[DFT-PBEsol] Ba₂ZrTiO₆ [Fm3̄m], relaxed from Fm-3m (remark: without LO-TO splitting): top optical phonon = 770 cm⁻¹
[rVV10] PbZrO₃ [P4mm]: hole mass (harmonic mean over directions) = 0.599 m_e
[DFT-PBE] HfMoN₂ [P6̄m2]: volume = 10.9 Å³ per atom
[DFT-PBEsol] BeSO4 [I-4]: lattice constant a = 4.534 Å, lattice constant c = 6.923 Å, density = 2.452 g/cm³, mean distance to the nearest neighbour = 1.501 Å, shortest distance from O to its first shell of neighbours = 1.477 Å, longest distance from O to its first shell of neighbours = 1.620 Å [observed: a = 4.493, c = 6.894 Å (tetragonal), density = 2.443 g/cm³ (tetragonal)]
[DFT-PBE] BaSi2 [I41/amd]: volume = 25.7 Å³ per atom [observed: BaSi2 (P-3m1): volume = 25.20 Å³/atom (diffraction)]
[DFT-r2SCAN] HfWO5 [Pmm2], -1% biaxial strain in the (001) plane: theoretical band gap = 0.34 eV
[DFT (LDA)] Zr₄C₃N [Pm3̄m], constrained to the Ti₄C₃N lattice (remark: doubtful): density of states within about 0.2 eV of the Fermi level = 0.163 states/eV per atom
[vdW-DF] SnGeSi2N4 [I-4]: volume = 13.6 Å³ per atom
[DFT-r2SCAN] In2GaAlSb4 [R3m]: energy of formation = -0.22 eV per atom
[DFT-r2SCAN] TaNbC2 [P4/mmm]: volume = 11.2 Å³ per atom
[PBE+U] Eu2Pt2NiC6 [Cmmm]: lattice constant a = 8.693 Å, lattice constant b = 9.086 Å, lattice constant c = 3.365 Å
[DFT-PBE] Au5Bi [R32]: lattice constant a = 5.480 Å, density = 16.46 g/cm³, mean distance to the nearest neighbour = 2.906 Å
[DFT-PBEsol] ordered Ta₀.₁₂₅Nb₀.₈₇₅N [Pmm2]: volume = 10.4 Å³ per atom
[DFT-PBE] CaPb₃I₈, 2D slab, strained +3% along both in-plane axes (remark: without LO-TO splitting): top optical phonon = 152 cm⁻¹
[DFT-PBEsol] In4TeSeS2 [Pm]: lattice constant a = 4.601 Å, lattice constant b = 4.111 Å, lattice constant c = 10.98 Å, density = 5.835 g/cm³, mean distance to the nearest neighbour = 2.600 Å, β of the conventional cell = 90.53 °
[DFT-r2SCAN] FeMn₂CSn [P4/mmm], under 4 GPa pressure (remark: doubtful): volume = 12.9 Å³ per atom
[PET-MAD-S 1.6 (machine-learned potential)] Pb₂SbBr [P3m1], constrained to the Pb₂SbI lattice (remark: without LO-TO splitting): top optical phonon = 125 cm⁻¹
[DFT-r2SCAN] ordered PbTe₀.₅S₀.₅ [P4/mmm]: lattice constant a = 4.446 Å, lattice constant c = 6.293 Å, density = 7.663 g/cm³, mean distance to the nearest neighbour = 3.144 Å
[PET-MAD-S 1.6 (machine-learned potential)] B2 CoAl, +2.25% uniaxial strain parallel to [001]: energy relative to the unstrained cell = 4.518 meV/atom, uniaxial stress, positive in tension = 5.559 GPa
[PBE+D3] CsCl-type LaHg [Pm3̄m]: density of states within about 0.2 eV of the Fermi level = 1.367 states/eV per atom, mean Fermi velocity = 3.514 10⁵ m/s, shear modulus (Hill average) = 19.82 GPa, Young's modulus (Hill average) = 53.30 GPa, elastic constant C11 = 72.99 GPa, elastic constant C12 = 49.23 GPa
[PET-OMat-S (machine-learned potential)] BaMg₁₄Ga [Amm2], ε_biax = -1% in the (010) plane: energy relative to the unstrained cell = 0.889 meV/atom, mean in-plane stress, positive in tension = -0.573 GPa
[MACE-MPA-0 (machine-learned potential)] Sc₆InN₇ [C2/m] (remark: without LO-TO splitting): top optical phonon = 600 cm⁻¹
[DFT (LDA)] ZnBe₂N₂ [P3̄m1]: mean electronic relative permittivity = 5.997, long-wavelength refractive index (mean over directions) = 2.449, birefringence (extraordinary less ordinary index) = 0.246
[revPBE+D3(BJ)] SrAuSi₃ [I4mm], ε_biax = +1.5% in the (001) plane: theoretical band gap = 0.00 eV [observed: unstrained SrAuSi3 (BaNiSn3 type, I4mm): band gap = 0 eV (a metal, no gap)]